Computed values

Q: What does HISS give for orthorhombic NaIn(TeO$_3$)$_2$ [Pbca] (with r2SCAN cell and atomic positions)?
A: The theoretical band gap is 4.96 eV.

Q: What does rVV10 give for Heusler Ru2HfSn [Fm-3m]?
A: The theoretical band gap is 0.00 eV.

Q: What does PBEsol-1/2 give for monazite LaPO$_4$ (with r2SCAN cell and atomic positions)?
A: The theoretical band gap is 7.28 eV.
In experiments on LaPO4 (P21/c), the band gap is 8.7 eV.

Q: What does r²SCAN+D4 give for tetragonal Ba$_3$InS$_4$Cl [I4/mcm]?
A: The theoretical band gap is 3.30 eV.

Q: What does HSE06, corrected for spin-orbit coupling give for PbVO3Cl [Pnma]?
A: The theoretical band gap is 3.41 eV.
As measured, it has a band gap of 2.25 eV (powder, diffuse reflectance).

Q: What does vdW-DF-cx give for CoP$_3$ skutterudite?
A: The theoretical band gap is 0.00 eV.
When CoP3 (Im-3) is measured, the band gap is 0.43 eV (skutterudite, 298 K).

Q: What does G₀W₀@r²SCAN give for CsTa3O6(SeO3)2 [P-3m1, #164] (single point on the r2SCAN geometry)?
A: The theoretical band gap is 4.73 eV.

Task: estimate the rVV10 result for CaCl2-type CaBr$_2$ [Pnnm].
Answer: theoretical band gap 4.31 eV

Q: What does HSE06 give for SrCd2Sb2 [P-3m1]?
A: The theoretical band gap is 0.59 eV.

Task: estimate the DD-RSH-CAM result for monoclinic calcium vanadium oxide (CaV$_2$O$_6$) [C2/m] (with r2SCAN cell and atomic positions).
Answer: theoretical band gap 6.41 eV

Q: What does TASK give for columbite CaNb$_2$O$_6$ (with r2SCAN cell and atomic positions)?
A: The theoretical band gap is 4.71 eV.

Q: What does B3LYP give for orthorhombic cesium zinc tin selenide (Cs$_2$ZnSn$_3$Se$_8$) [P2$_1$2$_1$2$_1$] (using the r2SCAN-rVV10 relaxed structure) (remark: it relaxed far from the starting structure)?
A: The theoretical band gap is 2.31 eV.
Measurements on it find a band gap of 2.12 eV (orthorhombic).

Q: What does vdW-DF3-opt2 give for colquiriite LiCaAlF$_6$?
A: The theoretical band gap is 7.76 eV.
In experiments on it, the band gap is 12.65 eV (Li2ZrF6 type).

Task: estimate the HSE06 with spin-orbit coupling result for elpasolite Cs$_2$AgSbCl$_6$ (using the r2SCAN-rVV10 relaxed structure).
Answer: theoretical band gap 2.10 eV

Q: What does r²SCAN with spin-orbit coupling give for seligmannite (PbCuAsS$_3$) (with r2SCAN cell and atomic positions)?
A: The theoretical band gap is 0.63 eV.
Measurements on it find a band gap of 1.33 eV (295 K).

Task: estimate the G₀W₀@HSE06 result for gamma-WO$_3$ (with r2SCAN cell and atomic positions).
Answer: theoretical band gap 3.42 eV
In the lab, WO3 (P21/c) shows a band gap of 2.8 eV (monoclinic).

Task: estimate the RPBE result for monoclinic K$_3$Ta$_2$AsS$_{11}$ [Cc] (remark: it relaxed far from the starting structure).
Answer: theoretical band gap 1.90 eV
Experimentally, it has an optical gap of 2.21 eV (powder, electronic absorption spectroscopy).

Q: What does r²SCAN0 give for monoclinic thallium copper niobium selenide (Tl$_3$CuNb$_2$Se$_{12}$) [P2$_1$/c] (using the r2SCAN-rVV10 relaxed structure)?
A: The theoretical band gap is 2.48 eV.

Q: What does B3LYP give for spinel CdCr$_2$Se$_4$ (with r2SCAN cell and atomic positions)?
A: The theoretical band gap is 1.71 eV.
In experiments on it, the band gap is 1.16 eV (20 K).

Q: What does BLYP give for monoclinic neodymium titanium oxide (Nd$_2$Ti$_2$O$_7$) [P2$_1$] (remark: 4f levels left out)?
A: The theoretical band gap is 3.06 eV.

Q: What does r²SCAN, corrected for spin-orbit coupling give for trigonal europium magnesium antimonide (EuMg$_2$Sb$_2$) [P$\bar{3}$m1]?
A: The theoretical band gap is 0.00 eV.

Q: What does HSE06 give for rock-salt AgF [Fm$\bar{3}$m]?
A: The theoretical band gap is 1.49 eV.
In experiments on AgF (Fm-3m), the band gap is 2.8 eV.

Q: What does QSGW with the vertex give for trigonal strontium bismuth oxide (SrBi$_2$O$_6$) [P$\bar{3}$1m] (with r2SCAN cell and atomic positions)?
A: The theoretical band gap is 3.70 eV.
Measurements on it find an optical gap of 2.0 eV (diffuse reflectance).

Q: What does LDA give for ilmenite NaBiO3 [R-3]?
A: The theoretical band gap is 1.32 eV.
As measured, NaBiO3 (R-3) has a band gap of 2.62 eV.